First-principles data

GLLB-SC predicts that a two-dimensional crystal of alpha-germanium monoselenide (space group Pnma) (3 layers thick) has a calculated band-gap energy of 1.7 eV. Experiment gives GeSe (Pnma) a band gap of 1.26 eV (nanostructure, 4 layers, diffuse reflectance).
PBE gives the BNbO<sub>4</sub>(110) surface (space group I4<sub>1</sub>/amd) (slab thickness = 6.7 Å) a CBM depth below vacuum of 5.1 eV.
r2SCAN gives a neutral N vacancy (next to 2 Ge and 2 Si) in SnGe3Si2N8 (space group R3m) (28-atom cell, from the pure elements) a defect formation enthalpy ΔH<sub>f</sub> of 3.8 eV.
HSEsol predicts that the (10-10) surface of beta-Sn3N4 (space group P63/m) (7.6 Å film) has a calculated smallest valence-to-conduction band gap at the same k-point of 0.866 eV. In the lab, bulk Sn3N4 (γ, spinel, Fd-3m) shows a band gap of 1.6 eV (direct, approximate).
PBEsol0 predicts that the CrNaSe<sub>2</sub>(11-20) surface (space group R-3m) (slab thickness = 7.4 Å) has a net magnetic moment μ of 0.8 μB per atom.
r2SCAN gives the NiAs-type vanadium phosphide(10-10) surface (slab thickness = 8.0 Å) a density of states N(E) averaged over approximately E<sub>F</sub> ± 0.2 eV of 0.914 states/eV per atom.
PBE predicts that the ordered Ga<sub>0.5</sub>Al<sub>0.5</sub>As(010) surface (space group Pmc2<sub>1</sub>) (slab thickness = 6.9 Å) has a CBM depth below vacuum of 3.6 eV.
PBE gives the Cd<sub>3</sub>Se<sub>2</sub>Te(11-20) surface (space group P3m1) (slab thickness = 4.5 Å) an ionization potential (IP) of 5.6 eV.
PBEsol predicts that the ordered Ba<sub>1.5</sub>Sr<sub>0.5</sub>Bi(100) surface (space group Immm) (slab thickness = 5.3 Å) has a surface energy per unit area of 0.5 J/m².
PBE gives O<sub>i</sub><sup>×</sup> in RuTiO<sub>4</sub> (space group P-42<sub>1</sub>m) (relative to the pure elements, supercell of 24 atoms) a defect formation enthalpy ΔH<sub>f</sub> of 2.2 eV.
PBEsol predicts that Hg2ZnSeTe2 (space group Imm2) has a formation energy of -0.3 eV atom⁻¹.
PBE predicts that the ordered Mg<sub>0.8</sub>Zn<sub>0.2</sub>S(100) surface (space group C2/m) (slab thickness = 10.6 Å) has a mean distance to the closest neighbouring atom of 2.406 Å, a film thickness (nucleus to nucleus) of 10.06 Å and a closest atom–atom distance of 2.260 Å.